{"formula": "chalcopyrite copper aluminum sulfide", "xc": "HSE12s", "calculated maximum gap around the Fermi energy [eV]": 3.309, "calculated HOMO-LUMO gap [eV]": 3.309, "measured": "band gap = 3.49 eV (chalcopyrite, 300 K, direct, electroreflectance)"}
{"formula": "YVO4", "sg": "Cmcm", "case": "Pb substituting for Y, 1 in 6", "xc": "HSE06 hybrid DFT", "calculated maximum gap around the Fermi energy [eV]": 2.431, "calculated HOMO-LUMO gap [eV]": 1.039, "total spin moment per cell [Bohr magnetons]": 1, "highest spin moment of any atom [Bohr magnetons]": 0.223, "measured": "undoped YVO4 (I41/amd): band gap = 3.8 eV"}
{"formula": "titanium orthosilicate (TiSiO4)", "sg": "F-43m", "case": "vanadium at the Si position, 1/4 substitution", "xc": "DFT (PBEsol)", "calculated maximum gap around the Fermi energy [eV]": 2.893, "calculated HOMO-LUMO gap [eV]": 0.000}
{"formula": "LaSr2NaS4", "sg": "P2/m", "case": "neutral vacancy on the Sr sublattice (VSr) (site 2 of 2), simulation box of 32 atoms", "xc": "HISS", "calculated maximum gap around the Fermi energy [eV]": 1.788, "calculated HOMO-LUMO gap [eV]": 0.544, "total spin moment per cell [Bohr magnetons]": 2, "highest spin moment of any atom [Bohr magnetons]": 0.438}
{"formula": "skippenite (Bi2Se2Te)", "sg": "R-3m", "case": "Cd substituting for Bi, 1 in 14", "xc": "N12", "calculated maximum gap around the Fermi energy [eV]": 0.861, "calculated HOMO-LUMO gap [eV]": 0.000, "measured": "undoped Bi2Se2Te (alloy, R-3m): band gap = 0.25 eV (ARPES at 10-80 K)"}
{"formula": "ScLiNa2Cl6", "sg": "R3", "case": "neutral vacancy on the Cl sublattice (VCl) (site 2 of 2), simulation box of 40 atoms", "xc": "DFT (PBEsol)", "calculated maximum gap around the Fermi energy [eV]": 4.221, "calculated HOMO-LUMO gap [eV]": 0.000}
{"formula": "calcium gallate (CaGa2O4)", "sg": "Fd-3m", "case": "Cd at the Ca position (CdCa), 1/4 substitution", "xc": "RS-DDH", "calculated maximum gap around the Fermi energy [eV]": 5.096, "calculated HOMO-LUMO gap [eV]": 5.096}
{"formula": "Zn4Mg4S5Te3", "sg": "P3m1", "xc": "MN12-SX", "calculated maximum gap around the Fermi energy [eV]": 0.976, "calculated HOMO-LUMO gap [eV]": 0.976}